How well do first-principles methods describe YHg2 (P6/mmm)?

### Lattice constant a
| source | value | notes |
|---|---|---|
| lab | 4.771 Å | diffraction |
| r²SCAN | 4.857 Å | calculated |

### Volume
| source | value | notes |
|---|---|---|
| lab | 23.23 Å³/atom | diffraction |
| r2SCAN+rVV10 | 23.37 Å³/atom | calculated |
| LDA | 22.23 Å³/atom | calculated |
| PET-MAD-S 1.6 (machine-learned potential) | 23.91 Å³/atom | calculated |
| r2SCAN-L | 24.26 Å³/atom | calculated |
| PBE | 24.42 Å³/atom | calculated |
| HSE06 | 24.07 Å³/atom | calculated |
| MS2 | 23.43 Å³/atom | calculated |
| r²SCAN | 23.84 Å³/atom | calculated |
| PBEsol | 23 Å³/atom | calculated |
| PET-OMat-S (machine-learned potential) | 24.65 Å³/atom | calculated |

### Lattice constant c
| source | value | notes |
|---|---|---|
| lab | 3.536 Å | diffraction |
| r²SCAN | 3.507 Å | calculated |